Calculated properties

At the r2SCAN+rVV10 level, AuYSe2 [#12] shows a crystal density of 6.57 g/cm3 and a cohesive energy per atom of 4.65 eV per atom.
At the DFT-PBE level, DyNiGa [Pnma] shows an incompressibility of 93 GPa.
At the DFT (r2SCAN) level, RaCdSnTe4 [I-4] shows a mean atomic volume of 41.1 A^3/atom.
At the DFT (r2SCAN) level, Pd6TmSb [#225] shows a crystal density of 11.78 g/cm3, a formation energy with respect to competing phases of 26 meV atom⁻¹ and a N(EF) of 0.30 per eV per atom.
According to DFT (r2SCAN), GdTa2W2C5 [R-3m] has a net magnetization of 0.00 μB per atom.
According to r2SCAN+rVV10, LiFeAsO5H [#2] has a theoretical direct gap Eg^dir of 1.86 eV.
According to DD-r2SCANH with spin-orbit coupling, HfRaO3 [#221] has a theoretical electronic band gap of 5.94 eV.
At the DFT-PBE level, Cr2TiTe4 [C2/m] shows a crystal density of 6.29 g/cm3, a formation energy with respect to competing phases of 42 meV atom⁻¹, a cohesive energy per atom of 3.66 eV per atom and a N(EF) of 0.44 per eV per atom.
According to r2SCAN+U+rVV10, MnCl [#11] has a net magnetization of 0.00 μB per atom.
At the r2SCAN+U level, EuCrO3 [Pnma] shows a formation enthalpy of -2.88 eV per atom.
At the the Wannier-Mott model (on r2SCAN's masses and permittivity) level, InCdAsS [#160] shows a theoretical Eb of the optical-gap exciton of 0.01 eV.
At the hybrid DFT (HSE06) level, AlOBr [#59] shows a theoretical electronic band gap of 5.42 eV.
At the DFT (r2SCAN) level, BeGd2B2C2 [#65] shows a largest site-resolved magnetic moment of 6.96 μ_B, a net magnetization of 1.80 T, a Fermi-level spin polarization magnitude of 3 % and an energy gain of the FM state over the most stable alternative spin configuration of 3 meV per magnetic atom.
According to hybrid DFT (HSE06), LaAsP4 [#2] has a theoretical electronic band gap of 0.23 eV.
According to DFT (r2SCAN), BaRhPdZn3 [P-6m2] has a mean atomic volume of 19.2 A^3/atom.
According to DFT (r2SCAN), Mo2Nb2O11 [#5] has a crystal density of 3.90 g/cm3, a formation energy with respect to competing phases of 8 meV atom⁻¹ and a cohesive energy per atom of 6.14 eV per atom.
At the DFT (r2SCAN) level, Au2BaO4 [#88] shows a crystal density of 9.19 g/cm3, a formation energy with respect to competing phases of -227 meV atom⁻¹ and a cohesive energy per atom of 4.11 eV per atom.
At the r2SCAN+rVV10 level, Sc2CuO4 [#139] shows a mean atomic volume of 10.7 A^3/atom.
At the DFT (r2SCAN) level, Y2Ca3Sb4 [#164] shows a mean atomic volume of 34.4 A^3/atom.
According to DFT (r2SCAN), Np3Pt2Ga9 [Immm] has a formation enthalpy of -0.63 eV per atom.
According to DFT (r2SCAN), HfOsB [Pmma] has a net magnetization of 0.00 μB per atom.
At the a study of an altermagnet's splitting in HSE06 (with r2SCAN's k-mesh correction) level, Cu2PbLiF7 [#9] (remark: from a coarse k-mesh) shows a HSE06-calculated average altermagnetic (AM) splitting of opposite-spin bands of 0.038 eV.
According to DFT (r2SCAN), BiYLi2 [#225] has a theoretical electronic band gap of 0.00 eV.
According to DFT-PBE, Hf5Ca2O12 [#1] has a theoretical direct gap Eg^dir of 4.26 eV.
According to r2SCAN+rVV10, spinel Y2CdSe4 [Fd-3m] has a crystal density of 5.05 g/cm3, a formation energy with respect to competing phases of 3 meV atom⁻¹ and a cohesive energy per atom of 4.74 eV per atom.
At the DFT (r2SCAN) level, MnCoLa2O6 [#12] shows a crystal density of 6.94 g/cm3 and a cohesive energy per atom of 6.11 eV per atom.
At the r2SCAN+rVV10 level, Pb3SiO5 [R3] shows a crystal density of 8.62 g/cm3, a formation energy with respect to competing phases of 58 meV atom⁻¹ and a cohesive energy per atom of 5.00 eV per atom.
At the DFT-PBE level, KReO3 [Pm-3m] shows a formation enthalpy of -1.70 eV per atom.
At the DFT (r2SCAN) level, LiClO4 [#82] shows a mean atomic volume of 15.2 A^3/atom. Experiment gives LiClO4 (Pnma) a volume of 12.05 Å³/atom (diffraction).
According to hybrid DFT (HSE06), Bi2CsO3I [#160] has a theoretical electronic band gap of 3.59 eV.
According to DFT (r2SCAN), ZnCo2Ce2 [#64] (remark: the magnetic order is undecided) has a net magnetization of 0.15 μB per atom.
At the DFT (r2SCAN) level, Fe2Ni3GeO8 [#160] shows a crystal density of 5.74 g/cm3, a formation energy with respect to competing phases of 10 meV atom⁻¹ and a cohesive energy per atom of 5.09 eV per atom.